Simulation summary

formula	symmetry	system	method	remark	result	expt.
zinc blende aluminum phosphide	-	uniaxial strain ε = +3.6% along [110]	GGA-PBE	-	volume 21.2 Å³ per atom	-
ordered CdS0.5Se0.5	P3m1	uniaxial strain ε = +0.5% along [0001]	LDA	-	lowest optical phonon at the zone centre (negative if imaginary) 39.16 cm⁻¹	-
Pb2NbZrO6	Fm-3m	uniaxial strain ε = +0.5% along [110]	GGA-PBE	-	density of states within about 0.2 eV of the Fermi level 0.404 states/eV per atom; energy relative to the unstrained cell 0.124 meV/atom; uniaxial stress, positive in tension 0.467 GPa	-
double perovskite Ba2NiMoO6	Fm-3m	-	GGA-PBE	doubtful: it includes the strain energy of another functional's geometry	formation energy -2.15 eV per atom	-
TiTa2NbO8	Immm	at 4 gigapascals	GGA-PBEsol	-	density of states within about 0.4 eV of the Fermi level 0.511 states/eV per atom	-
high quartz (silica)	-	-0.8% biaxial strain parallel to (10-10)	non-SCC DFTB (tight binding)	-	energy relative to the unstrained cell 1.129 meV/atom; mean in-plane stress, positive in tension -1.742 GPa	-
ZnSiN2 (zinc silicon nitride)	R3m	-1.2% biaxial strain parallel to (0001)	PET-OMat-S+D3(BJ) (machine-learned potential)	without LO-TO splitting	highest zone-center phonon frequency 1023 cm⁻¹	-
Hf4AuCuAl6	C2/m	-0.5% biaxial strain in the (001) plane	GGA-PBEsol	-	longest distance from Al to its first shell of neighbours 3.070 Å; strain normal to the (001) plane 0.295 %	-
HfSnO4	Cmmm	sheared by +4.5% between the [010] and [001] axes	GGA-PBE	without LO-TO splitting	highest zone-center phonon frequency 726 cm⁻¹	-
Pb3Sn2TiO9	Pm	-	r²SCAN	-	density 8.652 g/cm³; mean distance to the nearest neighbour 2.066 Å; lattice constant a 4.123 Å; lattice constant b 4.040 Å; lattice constant c 12.11 Å; β of the conventional cell 90.57 °	-
InCuO	Aem2	uniaxial strain ε = -0.5% along [100]	GGA-PBEsol	-	longest distance from In to its first shell of neighbours 2.557 Å; mean transverse strain 0.305 %	-
ordered Hf0.5Zr0.5Pt2	F-43m	-	GGA-PBEsol	-	formation energy -0.83 eV per atom	-
ordered TiSi0.5Ge0.5	P2/m	ε = -3.6% along [100], all other strain components zero	PET-OMat-S (machine-learned potential)	-	lowest optical phonon at the zone centre (negative if imaginary) 102.0 cm⁻¹	-
Hf2GeSiO8	Cmmm	-	PBE0@PBE	-	computed smallest direct gap 4.208 eV	-
Al2TaNbO8	Cm	uniaxial strain ε = +3% along [100]	GGA-PBEsol	-	lattice constant a 16.45 Å; lattice constant b 3.570 Å; lattice constant c 4.912 Å; density 5.246 g/cm³; mean distance to the nearest neighbour 1.848 Å; shortest distance from O to its first shell of neighbours 1.776 Å	-
C (carbon)	-	two-dimensional crystal	PET-MAD-S 1.6 (machine-learned potential)	without LO-TO splitting	highest zone-center phonon frequency 1379 cm⁻¹	-
Sr2FeTeO6	I4/m	-	PW91+U	doubtful	density of states within about 0.2 eV of the Fermi level 0.071 states/eV per atom; spin polarisation near the Fermi level -37.40 %	-
AlI3O9	P6_3	-	LDA	-	volume 12.8 Å³ per atom	-
chalcopyrite silver indium selenide	-	-	GGA-PBEsol	-	density 5.787 g/cm³; mean distance to the nearest neighbour 2.607 Å; lattice constant a 6.063 Å; lattice constant c 11.88 Å; mean distance from the Ag site to its 4 nearest neighbours 2.607 Å	density 5.81 g/cm³ (chalcopyrite, X-ray), a = 6.102, c = 11.69 Å (chalcopyrite, 298 K)
InGaAl2O6	R3	uniaxial strain ε = -1.6% along [0001]	GGA-PBE	-	lattice constant a 5.071 Å; lattice constant c 13.52 Å; density 5.537 g/cm³; mean distance to the nearest neighbour 1.926 Å; shortest distance from Ga to its first shell of neighbours 1.949 Å; longest distance from Ga to its first shell of neighbours 2.153 Å	-
TiCo2Ta	P4/mmm	+3.6% shear strain between [001] and [110]	GGA-PBE	-	computed band gap 0.00 eV	-
Cu3Co2Ni	P-3m1	-	PET-OMat-S (machine-learned potential)	-	lowest optical phonon at the zone centre (negative if imaginary) 97.35 cm⁻¹	-
Ti2CSe2	I4/mmm	in the Ti2CS2 lattice	r²SCAN	-	density of states within about 0.2 eV of the Fermi level 0.363 states/eV per atom	-
ordered Si0.5Ge0.5	P-6m2	-	LDA	-	bulk modulus 86 GPa	-
Co2PtPdSi2	P-4m2	ε = +4.5% along [001], all other strain components zero	GGA-PBE	-	density of states within about 0.2 eV of the Fermi level 0.562 states/eV per atom; energy relative to the unstrained cell 24.44 meV/atom; uniaxial stress, positive in tension 12.00 GPa	-
AgNO3 (silver nitrate)	R-3c	-	GGA-PBE	-	computed smallest direct gap 1.878 eV	-
TaSi3C4	P3m1	+1.5% uniaxial strain along [11-20]	PET-MAD-S 1.6 (machine-learned potential)	-	volume 11.4 Å³ per atom	-
Rb2SnCl6 (rubidium hexachlorostannate)	Fm-3m	in the K2SnCl6 lattice	HSE06@PBE	-	computed band gap 3.63 eV	unstrained Rb2SnCl6 (Fm-3m): optical gap 4.42 eV (powder, diffuse reflectance)
cubic sodium tungstate	-	-	SevenNet-l3i5 (machine-learned potential)	without LO-TO splitting	highest zone-center phonon frequency 874 cm⁻¹	highest zone-centre phonon 925 cm⁻¹ (cubic spinel, powder, 300 K, Raman spectroscopy)
cubic perovskite calcium manganite	-	at 7.5 gigapascals	r²SCAN	-	volume 10.0 Å³ per atom	-
MnCoSeTe	P3m1	uniaxial strain ε = +1% along [0001]	GGA-PBEsol	-	density of states within about 0.2 eV of the Fermi level 0.813 states/eV per atom; mean Fermi velocity 3.075 10⁵ m/s; spin polarisation near the Fermi level -7.23 %; largest spin moment on one atom 3.330 μB; energy relative to the unstrained cell 0.310 meV/atom; uniaxial stress, positive in tension 0.684 GPa	-
PdAuAg6	P4/mmm	-0.8% biaxial strain parallel to (001)	WC	-	density of states within about 0.2 eV of the Fermi level 0.227 states/eV per atom	-